crystal & space group & case & measured & functional & remark & result \\
\hline
SiPd$_2$ & I4/mmm, #139 & - & SiPd2 (P-62m): volume 13.94 Å³/atom (diffraction) & WC & - & cell volume per atom 13.9 A^3/atom \\
CdAl2O4 & P21/m & +2% biaxial strain in the (001) plane & - & LDA & doubtful & directional harmonic mean hole mass ⟨1/m$_h$*⟩⁻¹ 2.005 m₀ \\
intermetallic Ta$_3$Rh$_5$ & Cmmm, #65 & (010) biaxial strain, ε = -1.2% & - & PBEsol & - & cell volume per atom 14.9 A^3/atom \\
V5RhIn2 & P-4m2 & +4.5% shear strain between [100] and [001] & - & r²SCAN & - & N(E) within ~0.2 eV of E$_F$ 0.625 states/eV per atom; energy relative to the unstrained structure 3.945 meV/atom; shear stress 1.951 GPa \\